Simulation summary

According to LDA, hexagonal Co₆TiSiGe₅ (P6mm) has a density of states within about 0.4 eV of the Fermi level of 0.786 states/eV per atom and a largest spin moment on one atom of 0.000 μB. According to LAK, trigonal Nb₆WC₂N₅ (P3m1) (+1.5% biaxial strain in (0001), no Poisson relaxation) has a density of states within about 0.4 eV of the Fermi level of 0.284 states/eV per atom. According to PBE, ZrWSe2Te2 (P3m1) (remark: doubtful) has a density of states within about 0.4 eV of the Fermi level of 0.500 states/eV per atom. At the r2SCAN level, monoclinic TiMoN (C2/c) shows a density of states within about 0.4 eV of the Fermi level of 0.541 states/eV per atom. According to SCAN, HfNb2N3 (C2/m) has a density of states within about 0.4 eV of the Fermi level of 0.288 states/eV per atom. According to PBEsol, trigonal CSi₅ (P3̄m1) has a density of states within about 0.4 eV of the Fermi level of 0.137 states/eV per atom. According to SCAN, tetragonal LuCo₄P₂ (P4₂/mnm) has a density of states within about 0.4 eV of the Fermi level of 0.891 states/eV per atom. At the r2SCAN level, Cu shows a density of states within about 0.4 eV of the Fermi level of 0.295 states/eV per atom and a highest zone-centre vibration of the computed cell of 254.2 cm⁻¹. At the rev-vdW-DF2 level, trigonal VGe₂Sb (P3m1) (at p = 6 GPa) shows a density of states within about 0.4 eV of the Fermi level of 0.732 states/eV per atom. According to PBE, monoclinic ReMoO₆ (P2₁/m) has a density of states within about 0.4 eV of the Fermi level of 0.174 states/eV per atom. At the PBE level, monoclinic Hf₂Ta₃CrC₆ (Cm) shows a density of states within about 0.4 eV of the Fermi level of 0.287 states/eV per atom, a spin polarisation near the Fermi level of 1.21 % and a largest spin moment on one atom of 2.094 μB. According to PBE, Ta2NbWO8 (C2/m) (C2/m order) has a density of states within about 0.4 eV of the Fermi level of 0.452 states/eV per atom. At the revTPSS level, orthorhombic Hf₂ZrNbO₈ (Pmm2) (+0.75% equibiaxial strain in (001)) (remark: doubtful) shows a density of states within about 0.4 eV of the Fermi level of 0.251 states/eV per atom. At the PBE level, monoclinic TiMo₅N₆ (C2/m) shows a density of states within about 0.4 eV of the Fermi level of 0.417 states/eV per atom. According to PBEsol, L10 FePd (P4/mmm) (spins alternating (100) planes) has a density of states within about 0.4 eV of the Fermi level of 1.133 states/eV per atom, a largest spin moment on one atom of 2.883 μB and an energy relative to the ferromagnetic start of 96.78 meV per Fe atom. Experimentally, FePd (P4/mmm) has an ordered moment of 3.01 μB (for Fe, extrapolated from room temperature to 0 K, by neutron diffraction). At the PBE level, tetragonal ZrMnCu₂ (P4mm) (constrained to the ZrTiCu₂ lattice) shows a density of states within about 0.4 eV of the Fermi level of 0.954 states/eV per atom, a spin polarisation near the Fermi level of -23.04 % and a largest spin moment on one atom of 3.599 μB. At the PBE level, Zr6CoAlSb (P-62c) shows a density of states within about 0.4 eV of the Fermi level of 0.973 states/eV per atom. According to PBE, monoclinic AuCuMn₂Sb₂ (Cm) has a density of states within about 0.4 eV of the Fermi level of 0.352 states/eV per atom and a largest spin moment on one atom of 4.061 μB. According to PBEsol+D3(BJ), In2Al4As4BiP (P3m1) has a density of states within about 0.4 eV of the Fermi level of 0.152 states/eV per atom. According to LDA, orthorhombic NbSn₂ (Fddd) has a density of states within about 0.4 eV of the Fermi level of 0.518 states/eV per atom. At the LDA level, monoclinic SnSi₉C₂ (Cm) (-3% [010] uniaxial strain) shows a density of states within about 0.4 eV of the Fermi level of 0.163 states/eV per atom and a uniaxial stress, positive in tension of -3.687 GPa. According to PBE, orthorhombic Ge₂BiIn₃S₈ (C222) has a density of states within about 0.4 eV of the Fermi level of 0.129 states/eV per atom. At the PBEsol level, rhombohedral B₁₃N₂ (at p = 8 GPa) shows a density of states within about 0.4 eV of the Fermi level of 0.174 states/eV per atom. According to LDA, trigonal Ge₂SbAlTe₅ (P3m1) (P3m1 ordering, 10% unlike pairs) has a density of states within about 0.4 eV of the Fermi level of 0.348 states/eV per atom. According to PBEsol, Nb6AsP5 (Imm2) (+1.6% uniaxial strain along [010]) has a density of states within about 0.4 eV of the Fermi level of 0.264 states/eV per atom, an energy relative to the unstrained cell of 2.911 meV/atom and a uniaxial stress, positive in tension of 3.832 GPa. According to PBE, tetragonal Pb₃SnRu₂O₉ (P4/mmm) (remark: doubtful: the average over energy may be far from the value at the Fermi level itself, and can even change the other way) has a density of states within about 0.4 eV of the Fermi level of 0.355 states/eV per atom and a spin polarisation near the Fermi level of -18.60 %. According to PBEsol, tetragonal HfVN₂ (P4/mmm) (AFM stacking of FM (100) layers) has a density of states within about 0.4 eV of the Fermi level of 0.565 states/eV per atom, a largest spin moment on one atom of 1.341 μB and an energy relative to the ferromagnetic start of -35.37 meV per V atom. According to PBEsol, trigonal CrHf₄NbN₆ (P3̄m1) has a density of states within about 0.4 eV of the Fermi level of 0.324 states/eV per atom, a spin polarisation near the Fermi level of -8.04 % and a largest spin moment on one atom of 1.836 μB. At the PBEsol level, Ta2W3MoN6 (Amm2) (+4.5% uniaxial strain along [010]) shows a density of states within about 0.4 eV of the Fermi level of 0.483 states/eV per atom. According to AM05, Ir7Ge2Si2 (P3m1) has a density of states within about 0.4 eV of the Fermi level of 0.529 states/eV per atom. According to vdW-DF-C09, CuSe (Cmcm) (-1.6% biaxial strain in the (001) plane) has a density of states within about 0.4 eV of the Fermi level of 0.358 states/eV per atom, an energy relative to the unstrained cell of 5.598 meV/atom and a mean in-plane stress, positive in tension of -3.266 GPa. At the LDA level, orthorhombic Mo₂CrN₃ (Cmc2₁) shows a density of states within about 0.4 eV of the Fermi level of 0.623 states/eV per atom.